Simulation summary

We ran PET-OMat-S+D3(BJ) (machine-learned potential) on Mo3WSe8 [Imm2, No. 44] (+3.6% biaxial strain in the (010) plane) and found that its energy relative to the unstrained cell is 32.19 meV/atom and its mean in-plane stress, positive in tension is 6.920 GPa. When NdZn2Ge2 [I4/mmm, No. 139] (at 0.5 GPa) is calculated with GGA-PBE, the lattice constant a is 4.166 Å, the lattice constant c is 11.30 Å, the density is 7.114 g/cm³, the mean distance to the nearest neighbour is 2.711 Å and the mean distance from the Nd site to its 16 nearest neighbours is 3.364 Å. We ran GGA-PBE on Y2TiO5 [Cmcm, No. 63] and found that its hole mass (harmonic mean over directions) is 1.557 m_e. We ran GGA-PBE on NbPS [Immm, No. 71] (+1.5% uniaxial strain along [100]) and found that its density of states within about 0.2 eV of the Fermi level is 0.581 states/eV per atom. When PdPtI4 [Pc] is calculated with GLLB-SC, the calculated band gap is 1.2 eV. We ran vdW-DF-C09 on Ba2SnGeF8 [P4mm, No. 99] and found that its calculated smallest direct gap is 3.551 eV. Measurements on unstrained NiFe (P4/mmm) find a volume of 11.49 Å³/atom (diffraction). When tetrataenite (NiFe) (+0.5% biaxial strain in the (001) plane) is calculated with GGA-PBEsol, the volume is 11 Å³ per atom. We ran PBE+D3(BJ) on InGaS2 [R3m] and found that its formation energy is -0.6 eV per atom. We ran optB86b-vdW on Ti4Mo2AlSn [R-3m, No. 166] and found that its volume is 16 Å³ per atom. When KPdIn [F-43m, No. 216] (at 4.5 GPa) is calculated with GGA-PBE, the volume is 26 Å³ per atom. When InAlSb2 [I-42d, No. 122] (+3% biaxial strain in the (001) plane) is calculated with PET-MAD-S 1.6+D3(BJ) (machine-learned potential), the energy relative to the unstrained cell is 10.52 meV/atom and the mean in-plane stress, positive in tension is 1.748 GPa. When TaWTe4 [P-6m2, No. 187] is calculated with rev-vdW-DF2, the volume is 26 Å³ per atom. In experiments on PtSi (Pnma) at ambient pressure, the volume is 14.95 Å³/atom (diffraction). When PtSi [Pm-3m] (at 1.5 GPa) is calculated with GGA-PBEsol, the volume is 14 Å³ per atom. When a 2D sheet of AlIn4GaSe6 is calculated with GGA-PBEsol (remark: doubtful), the electron affinity is 4.4 eV. When Ti3SiSe8 [C2/m, No. 12] (-2.4% biaxial strain in the (100) plane) is calculated with PET-OMat-S (machine-learned potential), the energy relative to the unstrained cell is 9.139 meV/atom and the mean in-plane stress, positive in tension is -2.889 GPa. We ran GGA-PBEsol on NiCuAl2 [P4/mmm, No. 123] and found that its lattice constant a is 2.885 Å, its lattice constant c is 5.887 Å, its density is 5.973 g/cm³, its mean distance to the nearest neighbour is 2.497 Å, its shortest distance from Cu to its first shell of neighbours is 2.554 Å and its longest distance from Cu to its first shell of neighbours is 2.944 Å. We ran GGA-PBEsol on Fe2RuZn [Fm-3m, No. 225] and found that its density is 9.278 g/cm³, its mean distance to the nearest neighbour is 2.529 Å, its lattice constant a is 5.839 Å and its mean distance from the Zn site to its 8 nearest neighbours is 2.529 Å. Measurements on unstrained Be2Cr (MgZn2 type (C14), P63/mmc) find a = 4.26, c = 6.988 Å. Measurements on unstrained Be2Cr (P63/mmc) find a density of 4.245 g/cm³ (X-ray density). We ran GGA-PBE on Be2Cr [P63/mmc] (-1.6% biaxial strain in the (10-10) plane) (remark: doubtful) and found that its lattice constant c is 6.796 Å, its density is 4.497 g/cm³, its mean distance to the nearest neighbour is 2.179 Å, its shortest distance from Cr to its first shell of neighbours is 2.432 Å, its longest distance from Cr to its first shell of neighbours is 2.612 Å and its strain normal to the (10-10) plane is 0.657 %. When GaAlNSb [P3m1, No. 156] is calculated with r²SCAN+SOC (remark: doubtful: it includes the strain energy of another functional's geometry), the formation energy is -0.1 eV per atom. We ran GGA-PBEsol on Li8GeO6 [P6_3cm, No. 185] (+1% uniaxial strain along [1-100], other dimensions held) and found that its hole mass (harmonic mean over directions) is 2.210 m_e, its energy relative to the unstrained cell is 0.396 meV/atom and its uniaxial stress, positive in tension is 1.408 GPa. When TaNb2V3N6 [Pm, No. 6] (-3% uniaxial strain along [010]) is calculated with PET-OMat-S (machine-learned potential), the volume is 10 Å³ per atom. When AlBNAs [R3m, No. 160] (-0.75% biaxial strain in the (10-10) plane) is calculated with GGA-PBEsol, the volume is 12 Å³ per atom. We ran r2SCAN meta-GGA on Fe7O8 [R-3m] and found that its net magnetic moment is 0.3 μB per atom. When In2Ga2P3As [Cm, No. 8] (on the lattice of In2Ga2P3Sb) is calculated with PBE+D3, the calculated band gap is 0.3 eV. We ran r2SCAN meta-GGA on NbTi3Si2Ge2 [Pmmm, No. 47] (+2% uniaxial strain along [001], other dimensions held) and found that its calculated band gap is 0.0 eV. We ran GGA-PBE on Mg2LiGe [F-43m, No. 216] and found that its formation energy is -0.1 eV per atom. We ran WC on Mn3AuZn2 [Cmmm] (-0.8% uniaxial strain along [001]) and found that its density of states within about 0.2 eV of the Fermi level is 0.847 states/eV per atom, its spin polarisation near the Fermi level is -59.57 % and its largest spin moment on one atom is 3.277 μB. We ran optB88-vdW on HfW2N3 [P2/m, No. 10] and found that its density of states within about 0.4 eV of the Fermi level is 0.543 states/eV per atom. We ran SCAN on Pb2ZnSe3 [I4/mmm, No. 139] (remark: doubtful: the gap is so narrow that the bands may be crossed or inverted) and found that its calculated smallest direct gap is 0.714 eV. When GaAl2As3 [P3m1, No. 156] is calculated with GFN1-xTB (tight binding), the shear modulus (Hill average) is 28.54 GPa, the Young's modulus (Hill average) is 74.44 GPa, the Poisson's ratio (Hill average) is 0.304, the Vickers hardness (empirical estimate) is 4.310 GPa, the longitudinal speed of sound in a polycrystal is 4.857 km/s and the transverse speed of sound in a polycrystal is 2.577 km/s. When Na3LiI4 [P-43m, No. 215] is calculated with PW91, the calculated band gap is 4.0 eV. We ran PW91 on PtCo2Ni [P3m1, No. 156] and found that its volume is 12 Å³ per atom.